Calculated properties

* Cl2P2TiZr in Pm, monoclinic, sheet, 2-layer slab: rVV10 cleavage energy 0.37 J/m2
* SSeW in R3m, rhombohedral, sheet, layer number N = 1: SCAN (remark: doubtful) conduction band minimum below the vacuum level 4.06 eV
* rutile VO2 in P42/mnm: DFT (PBE) density of states N(E) averaged over approximately EF ± 0.2 eV 0.478 states/eV per atom, spin polarization around the Fermi energy 97.18 %, largest atomic spin magnetic moment 1.016 μB
* AgLuO12V4 in P-1, triclinic, neutral oxygen vacancy (Vac_O) (site 6 of 6), 36 atoms per supercell: DFT (PBEsol) net spin magnetization integrated over the cell 2 μB
* In3GaTe2Se2 in P3m1, As substituting for Te (next to 3 Ga), 1 in 8: PBE+D3(BJ) (remark: doubtful: the moment doesn't fit the electron count, so bands are partly filled on this k-mesh) calculated energy gap between occupied and unoccupied states 0.000 eV
* ordered Cd0.5Zn0.5S in P3m1, trigonal: r2SCAN meta-GGA calculated largest gap near EF 1.869 eV, calculated energy gap between occupied and unoccupied states 1.869 eV
* AlAsInP(11-20) surface in R3m, rhombohedral, t_film = 8.2 Å: HSE06 hybrid DFT calculated lowest direct bandgap 2.176 eV
* C5MoSi4 in P3m1, trigonal, neutral carbon vacancy (V_C) (site 3 of 5), 40-atom supercell, referenced to the pure elements: MACE-MPA-0 (machine-learned potential) formation enthalpy 3.07 eV
* Al2Cu3Ni3(11-20) surface in R-3m, rhombohedral, t_film = 4.1 Å: DFT (PBE) work function 4.71 eV
* cubic Ag2O in Pn-3m, (111) surface, 8.1 Å film: DFT (PBEsol) ⟨dNN⟩ 2.045 Å, slab thickness d between the centres of the outermost atoms 6.724 Å, shortest nearest-neighbor distance 2.017 Å
* delta-Al3Pd2(0001) surface, t_film = 15.7 Å: EAM (force field) surface energy per unit area 0.88 J/m2
* B20 NiSi: DFT (PBE) density of states N(E) averaged over approximately EF ± 0.4 eV 0.354 states/eV per atom
* Ge2Si3Sn in Cm, monoclinic: PET-OMat-S (machine-learned potential) speed of sound (longitudinal, polycrystalline) 5.463 km s⁻¹, shear sound speed (polycrystalline) 3.250 km s⁻¹, Debye temperature from elastic constants 372.4 K
* ordered TiSi0.5Ge0.5 in C2/m, monoclinic: optB88-vdW density of states N(E) averaged over approximately EF ± 0.4 eV 0.627 states/eV per atom
* beta-HfIN, sheet, 2-layer slab: DFT-LDA valence band maximum below the vacuum level 5.20 eV
* CGe3Si3Sn in P3m1, trigonal: DFT (PBEsol) density of states N(E) averaged over approximately EF ± 0.4 eV 0.077 states/eV per atom
* rutile O2Ti(001) surface in P42/mnm, tetragonal, t_film = 7.4 Å: DFT (PBEsol) calculated bandgap 1.54 eV; vs observed: bulk O2Ti (rutile, P42/mnm): band gap 3.03 eV
* NaCl-type BrTl(110) surface, t_film = 9.3 Å: PW91 valence band maximum below the vacuum level 5.44 eV
* AsIW in Pm, monoclinic, substitutional niobium on the tungsten site (Nb_W) (next to 1 As, 5 I and 2 W), 12.5% Nb doping: r2SCAN+rVV10 (remark: doubtful: the cells may differ in a second way, such as a distortion that only some of them made, so their differences needn't come from the stated change) density of states N(E) averaged over approximately EF ± 0.4 eV 0.385 states/eV per atom
* LaLuO6Y2(11-20) surface in P3m1, trigonal, t_film = 3.7 Å: HSE06@PBE valence band maximum below the vacuum level 5.79 eV
* Al4TaTi in Amm2, orthorhombic: DFT-LDA density of states N(E) averaged over approximately EF ± 0.2 eV 0.409 states/eV per atom
* Co3Fe(11-20) surface in P-6m2, hexagonal, t_film = 6.1 Å: DFT (PBEsol) calculated bandgap 0.00 eV
* Mg2ZnO3 in Immm: DFT (PBE) a-axis lattice constant 3.029 Å, lattice constant b 4.275 Å, cell parameter along the c axis 9.073 Å
* Cu2GaInSe4 in I-4, tetragonal, substitutional mercury on the gallium site (Hg_Ga), 1 out of 4: DFT (PBE) a-axis lattice constant 5.777 Å, cell parameter along the c axis 11.70 Å, mean distance between the dopant and its 4 nearest neighbours 2.677 Å, relative change in volume per atom 1.336 %